Simulation summary

GGA-PBEsol run on tetragonal HfZrN2 [P4/mmm, #123], (110) face, 6.9 Å thick layer finished: electronic density of states near the Fermi level (within about 0.2 eV) = 0.351 states/eV per atom
PBE+D3 run on otavite (CdCO3) [R-3c] finished: calculated maximum gap around the Fermi energy = 2.884 eV, calculated HOMO-LUMO gap = 2.884 eV
GGA-PBE run on hexagonal HfZrMn4 [P63mc, #186] (remark: doubtful: it includes the strain energy of another functional's geometry) finished: heat of formation = -0.23 eV per atom
LDA run on trigonal TiSiC2 [P3m1, #156], nitrogen incorporated on the carbon sublattice (site 6 of 6), site fraction 1/24 (remark: doubtful) finished: net spin magnetization integrated over the cell = 0.002 μ_B, maximum atom-resolved spin moment = 0.000 μ_B
GGA-PBE run on monoclinic WTiO4 [P21/c, #14] finished: electronic density of states near the Fermi level (within about 0.4 eV) = 0.552 states/eV per atom
GGA-PBE run on Cu2Sb-type MnAlGe [P4/nmm] finished: electronic density of states near the Fermi level (within about 0.2 eV) = 0.513 states/eV per atom, degree of spin polarisation around EF = -46.39 %, maximum atom-resolved spin moment = 1.784 μ_B; vs experiment: ordered moment 1.4 μB (powder, for Mn, neutron diffraction)
LDA run on tetragonal RuCuAl2 [P4/mmm, #123], (110) face, 6.4 Å thick layer (remark: doubtful) finished: DOS at the Fermi level = 0.398 states/eV per atom
revPBE run on silver, (111) face, 12.0 Å thick layer finished: electronic density of states near the Fermi level (within about 0.2 eV) = 0.285 states/eV per atom
HSE06@PBE run on trigonal Cs5RbCl6 [P-3m1, #164], iodine incorporated on the chlorine sublattice (site 3 of 3), site fraction 1/18 finished: calculated maximum gap around the Fermi energy = 5.484 eV, calculated HOMO-LUMO gap = 5.484 eV
GGA-PBE run on AuGaAl [I-4m2], Ag substituting for Au, under +4.5% of biaxial strain in the (001) plane, 25% Ag finished: electronic density of states near the Fermi level (within about 0.4 eV) = 0.317 states/eV per atom
SevenNet-0 (machine-learned potential) run on orthorhombic TaNbN2 [Imm2, #44] finished: volume = 11.0 Å³ per atom
LDA run on chalcopyrite CdGeAs2 [I-42d], (110) surface, 16.8 Å film finished: CBM depth below vacuum = 4.43 eV
WC run on γ′-TaCo3, (111) face, 4.1 Å thick layer (remark: doubtful: it includes the strain energy of another functional's geometry) finished: specific surface energy = 3.23 J/m^2
LDA run on orthorhombic Co2NiSi6 [Immm, #71], (100) face, 5.6 Å thick layer finished: work function Φ = 5.06 eV
r²SCAN+rVV10 run on monoclinic zirconium triselenide [P21/m, #11] (remark: doubtful: the gap is so narrow that the bands may be crossed or inverted) finished: calculated Eg (direct) = 0.544 eV
GGA-PBEsol run on tetragonal WMoN [I41md, #109], (110) face, 6.0 Å thick layer finished: work function Φ = 4.30 eV
SCAN run on orthorhombic indium(I) bromide [Cmcm, #63] finished: calculated Eg (direct) = 1.634 eV; vs experiment: smallest direct gap 2.33 eV (2 K, polarised reflection)
GGA-PBE run on cubic CoPd [Fd-3m, #227] finished: magnetization M = 1.08 μ_B/atom; vs experiment: CoPd (Fm-3m): saturation moment per atom 1.16 μB (extrapolated to 0 K and infinite field, magnetic induction)
PBEsol+D3(BJ) run on CuPt-ordered Ga2PAs, (11-20) face, 7.8 Å thick layer finished: ionization potential (IP) = 5.15 eV
GGA-PBEsol run on orthorhombic RhPtO4 [Cmmm, #65], neutral rhodium-on-platinum antisite defect, pure-element reservoirs, 24-atom supercell finished: ΔEf = -1.08 eV
GGA-PBEsol run on BaSrZrTiO6 [F-43m] finished: direction-averaged optical dielectric constant = 5.519, zero-frequency electronic refractive index (directional average) = 2.349, birefringence (ne − no) = 0.000
r²SCAN run on tetragonal Li3PS2Se2 [P-421m, #113] finished: calculated bandgap energy = 2.33 eV
LDA run on α-CuV2O6 [P-1] finished: magnetization M = 0.06 μ_B/atom
r²SCAN run on CsCl-type IrGa, (110) face, 10.8 Å thick layer finished: work function Φ = 5.07 eV